crystal	space group	system	functional	remark	result	experiment
tetragonal Ti2Pt9Zn	P4/mmm	-	vdW-DF3-opt2	-	density of states within about 0.4 eV of the Fermi level 0.513 states/eV per atom	-
K6H4ClF	C2/m	-	HSE06 hybrid DFT	-	elastic Debye temperature 288.2 K	-
hexagonal Zr6PdTe2	P-62m	-	HSE06 hybrid DFT	doubtful: it includes the strain energy of another functional's geometry	formation energy -0.73 eV per atom	-
orthorhombic Si4C3Ge(100) surface	Pmn21	film thickness 8.0 Å	r2SCAN meta-GGA	-	ionization potential 4.96 eV	-
chalcopyrite copper aluminum disulfide	-	O on the S site (O_S), substitution level 1/16	r2SCAN meta-GGA	-	lattice constant a 5.301 Å; lattice constant c 10.36 Å; mean distance from the doped site to its 4 nearest neighbours 2.419 Å; change in volume per atom -0.706 %	-
rhombohedral LaScB2O6	R-3	Sr on the La site (Sr_La), substitution level 1/4	DFT (PBEsol)	doubtful: it includes the strain energy of another functional's geometry	substitution energy 3.39 eV	-
thorium monoantimonide (ThSb)	-	slab cut parallel to the (110) plane, ca. 11 Å thick, outermost thorium exchanged for gadolinium	DFT (PBEsol)	-	net magnetic moment 1.77 μB per atom	-
tetragonal LaRhNiAl2(100) surface	P4/nmm	film thickness 4.3 Å	DFT (PBEsol)	-	surface energy 1.31 J/m²	-
angelellite (Fe4As2O11)	P-1	-	r2SCAN meta-GGA	not the ground state	volume 11.3 Å³ per atom	volume 11.08 Å³/atom (diffraction)
tetragonal AuZn2Ga	P4/mmm	-	DFT (PBEsol)	-	bulk modulus 100 GPa	-
Sn3As2S6	P-3	(10-11) surface, 13.2 Å film	HISS	-	electron affinity 3.32 eV	-
Ag4Cu	-	slab cut parallel to the (001) plane, ~9 Å thick ({111} of the parent cubic lattice), outermost Ag replaced by Zn	HSE06 hybrid DFT	-	work function 4.41 eV	-
tetragonal Zr5RhZn4(110) surface	P4/mmm	film thickness 7.0 Å	r2SCAN meta-GGA	-	work function 4.13 eV	-
L10 NbIr	-	-	SCAN	-	density of states within about 0.4 eV of the Fermi level 0.796 states/eV per atom	-
YNbO4	P2/c	(010) surface, 10.8 Å film	HSE06 hybrid DFT	-	electron affinity 3.39 eV	-
tetragonal Fe4PtPd2Ni3(110) surface	P4mm	film thickness 3.7 Å	r2SCAN meta-GGA	-	net magnetic moment 1.65 μB per atom	-
tetragonal YScIn2N4(100) surface	I-4m2	film thickness 11.8 Å	vdW-DF3-opt1	doubtful: it includes the strain energy of another functional's geometry	surface energy 1.11 J/m²	-
hexagonal Mg3Ir2PtIn3(10-10) surface	P-62m	film thickness 19.7 Å	DFT (PBEsol)	-	surface energy 1.26 J/m²	-
hexagonal Y3CBi	P63/mmc	-	DFT (PBEsol)	-	bulk modulus 55 GPa	-
tetragonal Zr6MoRh	I4/mmm	-	DFT (PBEsol)	-	lowest optical phonon at the zone centre (negative if imaginary) 108.3 cm⁻¹	-
monoclinic YSc2Hf3N6(010) surface	C2/m	film thickness 14.4 Å	HSE06 hybrid DFT	doubtful: it includes the strain energy of another functional's geometry	surface energy 3.14 J/m²	-
orthorhombic ordered PbS0.75Se0.25(100) surface	Pmmn	film thickness 8.4 Å	r2SCAN meta-GGA	-	electron affinity 3.20 eV	-
In5Ga2P3As4	Cm	neutral As vacancy (site 2 of 4), 42-atom cell, from the pure elements	r2SCAN+D3(BJ)-ATM	doubtful: it includes the strain energy of another functional's geometry	formation energy 2.66 eV	-
tetragonal Sc4CS3	I4/mmm	-	HISS	-	calculated band gap 0.00 eV	-